Simulation summary

| Crystal | Space group | System | Functional | Result | measured |
|---|---|---|---|---|---|
| B1 Co1 Fe1 Mn1 | F-43m, No. 216 | - | r2SCAN | E_f 0.2 eV/atom | - |
| B6 Dy2 Ni1 | P4/mbm, No. 127 | - | PBE | shear elastic modulus 146 GPa; elastic modulus 346 GPa | - |
| double perovskite Sr2ScReO6 | - | - | r2SCAN | calculated Eg^dir 0.15 eV | - |
| niobium nitride | P-62m, No. 189 | - | r2SCAN | shear elastic modulus 178 GPa; elastic modulus 445 GPa | NbN (hexagonal epsilon-NbN, P63/mmc): shear modulus = 200.5 GPa (ceramic, 300 K, ultrasonic interferometry); NbN (hexagonal): Young's modulus = 480 GPa |
| Ga1 Mg1 Yb1 | P-62m, No. 189 | - | r2SCAN | ρ 6.46 g/cm^3; energy above the lowest-energy combination of other phases -54 meV per atom; cohesion energy 2.65 eV/atom; N(EF) 1.09 per eV per atom | - |
| Fe6 O18 Sr5 | R3m, No. 160 | - | r2SCAN | magnetic moment per atom 0.3 μ_B/atom | - |
| Au1 I4 Li1 | P21/c, No. 14 | - | optB86b-vdW | E_f -0.4 eV/atom | - |
| Na2ZnF4 | Pbam | - | PET-MAD corrected by r2SCAN | abs(ΔV/V) on melting 11.8 %; specific latent heat of fusion 363 kJ/kg | - |
| U3ON2 | I4/mmm | no spin | r2SCAN | E_f -1.7 eV/atom | - |
| Na1 Pd2 Te3 | P-3m1, No. 164 | - | r2SCAN | ρ 6.32 g/cm^3; energy above the lowest-energy combination of other phases 15 meV per atom; cohesion energy 3.22 eV/atom; N(EF) 0.027 per eV per atom | - |
| Ba5 Nb2 O11 | C2/m, No. 12 | - | r2SCAN | ρ 6.18 g/cm^3; cohesion energy 5.97 eV/atom | - |
| Mn1 O7 S1 V1 | P1, No. 1 | - | r2SCAN+U+rVV10 | magnetic moment per atom 0.0 μ_B/atom | - |